{"compound": "rocksalt YSe", "space_group": "Fm3̄m", "system": "+1% (001) biaxial strain", "experiment": "unstrained YSe (Fm-3m): volume = 23.19 Å³/atom (diffraction)", "method": "PBE", "atomic volume [Å^3/atom]": 24.4}
{"compound": "rorisite (CaFCl)", "space_group": "P4/nmm", "system": "at 6 GPa", "experiment": "CaFCl (P4/nmm) at ambient pressure: volume = 17.23 Å³/atom (diffraction)", "method": "PBE", "atomic volume [Å^3/atom]": 16.1}
{"compound": "mercury zinc phosphide HgZnP", "space_group": "F4̄3m", "method": "AM05", "atomic volume [Å^3/atom]": 20.0}
{"compound": "rocksalt TaC", "space_group": "Fm3̄m", "experiment": "volume = 11.04 Å³/atom (diffraction)", "method": "MACE-MPA-0 (machine-learned potential)", "atomic volume [Å^3/atom]": 11.2}
{"compound": "intermetallic AuCuAl₂", "space_group": "P2/m", "method": "PET-OMAD-S (machine-learned potential)", "atomic volume [Å^3/atom]": 14.8}
{"compound": "intermetallic LaPb₃", "space_group": "Pm3̄m", "experiment": "volume = 29.52 Å³/atom (diffraction)", "method": "PBE", "atomic volume [Å^3/atom]": 30.8}
{"compound": "tantalum hafnium nitride TaHf₂N₃", "space_group": "P6̄m2", "method": "r²SCAN", "atomic volume [Å^3/atom]": 11.5}
{"compound": "CaSnN2", "space_group": "R-3m", "method": "r²SCAN", "atomic volume [Å^3/atom]": 19.4}
{"compound": "intermetallic CdPd", "space_group": "P6̄m2", "experiment": "CdPd (P4/mmm): volume = 16.64 Å³/atom (diffraction)", "method": "PET-OMat-S (machine-learned potential)", "atomic volume [Å^3/atom]": 18.0}
{"compound": "Be", "space_group": "P6₃/mmc", "experiment": "volume = 8.11 Å³/atom (diffraction)", "method": "PBE+D3", "atomic volume [Å^3/atom]": 7.6}
{"compound": "hexagonal TaB₂", "experiment": "volume = 8.93 Å³/atom (diffraction)", "method": "PBE", "atomic volume [Å^3/atom]": 9.2}
{"compound": "fcc ScH₂", "experiment": "volume = 9.12 Å³/atom (diffraction)", "method": "PBEsol", "atomic volume [Å^3/atom]": 8.8}
{"compound": "intermetallic PdAg₂Sn", "space_group": "Fm3̄m", "method": "PBEsol", "atomic volume [Å^3/atom]": 17.3}
{"compound": "L11 PtCu", "space_group": "R3̄m", "system": "at 1.5 GPa", "method": "MACE-MPA-0 (machine-learned potential)", "atomic volume [Å^3/atom]": 13.9}
{"compound": "zinc-blende AlAs", "space_group": "F-43m", "system": "-3.6% uniaxial strain along [110]", "experiment": "unstrained AlAs (F-43m): volume = 22.67 Å³/atom (diffraction)", "method": "GFN1-xTB (tight binding)", "atomic volume [Å^3/atom]": 21.4}
{"compound": "rock-salt LaP", "space_group": "Fm-3m", "system": "at 4 GPa", "experiment": "LaP (Fm-3m) at ambient pressure: volume = 27.34 Å³/atom (diffraction)", "method": "r²SCAN", "atomic volume [Å^3/atom]": 26.7}